crystal	space group	system	observed	method	result
hexagonal AlBAs₂	P-6m2	-	-	rVV10	density 3.194 g/cc; average distance from each atom to its closest neighbor 2.210 angstrom; unit-cell edge length a 3.827 angstrom; mean As-site bond distance (CN = 3) 2.210 angstrom
BaCaZrSnO6	F-43m	-	-	GGA-PBE	density 5.635 g/cc; average distance from each atom to its closest neighbor 2.240 angstrom; unit-cell edge length a 8.290 angstrom; mean Ca-site bond distance (CN = 12) 2.931 angstrom
cubic ZnTe (zinc telluride)	F-43m	biaxial ε∥ = +0.8%, (001) plane	unstrained ZnTe (F-43m): density 5.636 g/cm³ (300 K)	GGA-PBEsol	density 5.696 g/cc; average distance from each atom to its closest neighbor 2.634 angstrom; smallest first-neighbour distance of zinc 2.634 angstrom; longest Zn–neighbour distance in the first coordination sphere 2.634 angstrom; strain perpendicular to the (001) plane -0.904 %
trigonal Al₃NPAs	P3m1	-	-	GGA-PBEsol	density 3.165 g/cc; average distance from each atom to its closest neighbor 2.149 angstrom; unit-cell edge length a 3.654 angstrom; lattice parameter c 9.114 angstrom; mean distance between the Al site and its first-shell neighbors 2.227 angstrom
trigonal WReS₄	P-3m1	-	-	PBE+D3(BJ)	density 8.049 g/cc; average distance from each atom to its closest neighbor 2.398 angstrom; unit-cell edge length a 3.152 angstrom; lattice parameter c 23.90 angstrom; mean Re-site bond distance (CN = 6) 2.394 angstrom
NiGa2Te4	P-42m	-	-	GGA-PBE	density 5.685 g/cc; average distance from each atom to its closest neighbor 2.556 angstrom; unit-cell edge length a 5.799 angstrom; lattice parameter c 6.154 angstrom; mean Ni-site bond distance (CN = 4) 2.511 angstrom
tetragonal Ga₃NAs₂	I-4m2	-	-	GGA-PBEsol	density 5.631 g/cc; average distance from each atom to its closest neighbor 2.243 angstrom; unit-cell edge length a 3.749 angstrom; lattice parameter c 15.65 angstrom; mean distance between the Ga site and its first-shell neighbors 2.243 angstrom
cubic La₂RuCoO₆	Fm-3m	-	-	LDA	density 7.872 g/cc; average distance from each atom to its closest neighbor 2.057 angstrom; unit-cell edge length a 7.665 angstrom; mean Co-site bond distance (CN = 6) 1.886 angstrom
Ru3Co2Ni3	P-4m2	-	-	GGA-PBEsol	density 10.73 g/cc; average distance from each atom to its closest neighbor 2.521 angstrom; unit-cell edge length a 3.569 angstrom; lattice parameter c 7.254 angstrom; mean Ru-site bond distance (CN = 12) 2.542 angstrom
rutile niobium dioxide	-	-	density 5.9 g/cm³ (rutile type), a = 4.84 Å (rutile)	GGA-PBEsol	density 5.941 g/cc; average distance from each atom to its closest neighbor 2.010 angstrom; unit-cell edge length a 4.921 angstrom; lattice parameter c 2.883 angstrom; mean Nb-site bond distance (CN = 6) 2.043 angstrom
tetragonal NaCsSe	P4/nmm	-	a = 4.99, c = 8.087 Å (diffraction)	GGA-PBEsol	density 3.541 g/cc; average distance from each atom to its closest neighbor 2.980 angstrom; unit-cell edge length a 5.088 angstrom; lattice parameter c 8.509 angstrom; mean Cs-site bond distance (CN = 4) 3.438 angstrom
PdCo2	C2/c	-	-	GGA-PBEsol	density 10.40 g/cc; average distance from each atom to its closest neighbor 2.487 angstrom; unit-cell edge length a 4.473 angstrom; length of lattice vector b 7.682 angstrom; lattice parameter c 4.428 angstrom; ∠(a, c) of the conventional cell 109.8 degrees